Sr5Bi2O2 (P4/mmm); r2SCAN+rVV10 (remark: without LO-TO splitting); top zone-centre optical mode 398 cm⁻¹
Au1 F6 Zr1 (No. 2); r2SCAN+rVV10 (remark: has imaginary modes; without LO-TO splitting); top zone-centre optical mode 612 cm⁻¹
LaPO4 (P6222); r2SCAN meta-GGA (remark: without LO-TO splitting); top zone-centre optical mode 1086 cm⁻¹ [experiment: LaPO4 (P21/c): highest zone-centre phonon 1092 cm⁻¹ (powder, 295 K, infrared absorption)]
Ho1 Mo1 O6 Sr2 (No. 14); r2SCAN+U (remark: without LO-TO splitting); top zone-centre optical mode 787 cm⁻¹
As3 H4 Mn1 N1 S6 (No. 146); r2SCAN meta-GGA (remark: without LO-TO splitting); top zone-centre optical mode 3393 cm⁻¹
Ca2 F1 P1 (No. 59); r2SCAN meta-GGA (remark: without LO-TO splitting); top zone-centre optical mode 347 cm⁻¹
minium (Pb₃O₄); r2SCAN meta-GGA (remark: without LO-TO splitting); top zone-centre optical mode 561 cm⁻¹ [experiment: highest zone-centre phonon 548 cm⁻¹ (minium, powder, 295 K, micro-Raman)]
Br1 F3 Fr1 Sb1 (No. 2); r2SCAN meta-GGA (remark: without LO-TO splitting); top zone-centre optical mode 551 cm⁻¹
CaFe2O4-type BaDy₂O₄; r2SCAN meta-GGA (remark: without LO-TO splitting); top zone-centre optical mode 579 cm⁻¹
Ir1 Nb3 O24 P6 (No. 146); r2SCAN meta-GGA (remark: without LO-TO splitting); top zone-centre optical mode 1235 cm⁻¹
Pt2Si3 (P63/mmc); r2SCAN meta-GGA (remark: has imaginary modes; without LO-TO splitting); top zone-centre optical mode 345 cm⁻¹
Cd1 Mg2 S4 Zn1 (No. 121); r2SCAN meta-GGA (remark: without LO-TO splitting); top zone-centre optical mode 348 cm⁻¹